Formula; Space group; Case; Method; Result; expt.
InSe3Y(010) surface; P21/m, #11; 8.3 Å slab; HSE12; calculated direct band gap 2.778 eV; -
CaSb2F12; P-1; sheet, 2 layers; rVV10; calculated direct band gap 4.512 eV; -
cubic potassium hexafluorogermanate(110) surface; -; 8.7 Å slab; HSE06; calculated direct band gap 8.463 eV; -
CdGaSbSe(11-20) surface; R3m, #160; 15.1 Å slab; r2SCAN; calculated direct band gap 1.195 eV; -
Bi2Se2Te; Immm, #71; -; r2SCAN+rVV10; calculated direct band gap 0.467 eV; Bi2Se2Te (alloy, R-3m): band gap 0.25 eV (ARPES at 10-80 K)
Pb2SSe; I41/amd, #141; -; HSE06; calculated direct band gap 0.796 eV; PbS0.5Se0.5 (alloy, Fm-3m): band gap 0.33 eV (300 K)
MgZrN2; I41/amd; (101) surface, 12.0 Å film; HSE06; calculated direct band gap 2.250 eV; -
CdPb4S5(001) surface; I4/m, #87; 11.7 Å slab; HSE06; calculated direct band gap 2.247 eV; -
HI2K; I4/mcm, #140; -; HSE12s; "calculated direct band gap 4.704 eV; harmonic mean of the directional hole effective masses 0.806 mₑ"; -
K2NaNbSe4(100) surface; I-42m, #121; 4.0 Å slab; TASK; calculated direct band gap 2.947 eV; -
Al2Mg2S3Te2; P-3m1, #164; 2D slab, 2L; sX-LDA; calculated direct band gap 3.279 eV; -
strontium titanate (SrTiO3); R-3, #148; -; rev-vdW-DF2; calculated direct band gap 3.736 eV; SrTiO3 (perovskite, Pm-3m): smallest direct gap 3.75 eV (ellipsometry)
potassium dichloroiodate (KICl2); C2/c, #15; (001)-oriented surface, 4.3 Å slab; sX-LDA; calculated direct band gap 3.536 eV; -
Ag3LaSb2; P-3m1, #164; -; HISS; calculated direct band gap 0.895 eV; -
Se3TeW2; P2/m, #10; 2D slab, thickness 1 layer; LDA; calculated direct band gap 1.421 eV; -
O4PdSr2(010) surface; Pbam, #55; 9.8 Å slab; HISS+SOC; calculated direct band gap 3.076 eV; -
Mg2ZnSSe2; Cmc21; -; HSE06; calculated direct band gap 3.494 eV; -
CuGe3As4; Pmn21; (110) surface, 10.4 Å film; r2SCAN; calculated direct band gap 0.427 eV; -
BiInSe2(11-20) surface; R3m, #160; 8.4 Å slab; HSEsol; calculated direct band gap 1.839 eV; -
In2N3Sc(010) surface; Immm, #71; 4.6 Å slab; HSE06; calculated direct band gap 1.470 eV; -
Na2PS4Tl(100) surface; I-42m, #121; 7.0 Å slab; HISS+SOC; calculated direct band gap 3.402 eV; -
In2TeSe; P-3m1; sheet, 2 layers; HSEsol; calculated direct band gap 1.528 eV; -
germanium ditelluride (GeTe2); I-42d, #122; (110)-oriented surface, 10.3 Å slab; GW (G0W0@r2SCAN); calculated direct band gap 1.236 eV; -
LiLuS2(101) surface; I41/amd, #141; 9.5 Å slab; HISS+SOC; calculated direct band gap 4.095 eV; -